QSGW run on CaZnO2 (space group Pnma) finished: lowest direct quasiparticle bandgap at the QSGW level = 5.70 eV
r2SCAN+rVV10 run on SmBi (samarium bismuthide) (space group #225) finished: bulk modulus K = 59 GPa [experiment: bulk modulus = 68 GPa (synchrotron powder XRD under pressure at room temperature)]
DFT-r2SCAN run on Ca9Sn3O2 (space group P-3m1), (01-12) surface (remark: on (01−12), with the saddle 0.39 eV below the gas) finished: Ea(NH3(g) dissociative adsorption, r2SCAN) = 0.00 eV
r2SCAN+U run on ZnCoAl4O8 (space group F-43m) finished: bulk modulus K = 212 GPa
r2SCAN+U run on NaBi2FeO6 (space group #146) (remark: with spin-orbit coupling) finished: ΔE vs. competing phases = 31 meV atom⁻¹
G0W0 from r2SCAN (with r2SCAN's spin-orbit coupling added) run on Zn4TeSe3 (space group Pmm2) finished: computed lowest direct energy gap at the G0W0 level including spin–orbit interaction = 2.19 eV, computed minimum direct gap minus fundamental gap from G0W0 with spin-orbit coupling = 0.00 eV
DFT-r2SCAN run on Pd3In2As (space group #63) finished: volumetric mass density = 9.17 g/cm^3, ΔE vs. competing phases = 34 meV atom⁻¹, cohesive energy = 3.82 eV per atom, electronic density of states at the Fermi level N(EF) = 0.48 per eV per atom
r2SCAN+rVV10 run on Rh7TaSe36Cl24 (space group #1) (remark: the magnetic order is undecided) finished: maximum on-site magnetic moment = 0.43 μ_B, magnetization = 0.01 T
RPBE run on YGe3 (space group #63), (131) surface plane (remark: on (131), next to Ge and Y) finished: RPBE activation energy for H2 dissociation from the gas phase = 0.64 eV, dissociation barrier of adsorbed H2 (RPBE) = 0.72 eV, transition-state energy ETS for dissociative adsorption of H2 with the RPBE functional = 0.64 eV, E_ads(dissociated H2, adjacent fragments, RPBE) = 0.30 eV
DD-r2SCANH with spin-orbit coupling run on Al2Ge2O7 (space group #15) finished: computed electronic band gap = 7.73 eV
DFT-r2SCAN run on Cd15Be8TaO24 (space group P1) finished: bulk modulus K = 109 GPa
RPBE run on Pd5Sn (space group #67) (remark: on (110)) finished: RPBE electric double-layer capacitance = 15.6 μF/cm², RPBE potential of zero charge U_PZC = 0.05 V
DFT-r2SCAN run on Sc8In7HfF48 (space group #148) finished: shear modulus G = 21 GPa, elastic modulus = 40 GPa
DFT-r2SCAN run on Pd4CdSi2 (space group #136), (110) surface plane finished: E_vac − EF = 4.76 eV
PBEsol against the same mixture relaxed again run on η-Hf3N2, compare: mixture finished: ΔE vs. competing-phase mixture (PBEsol) = -7 meV atom⁻¹
the study of doping limits (r2SCAN+rVV10, against HSE06's band edges) run on ErCuS2 (space group #62) finished: n-type doping limit below the conduction band minimum = 1.25 eV, p-type Fermi level limit above Ev = 0.39 eV, max(n-type doping limit below CBM, p-type doping limit above VBM) = 1.25 eV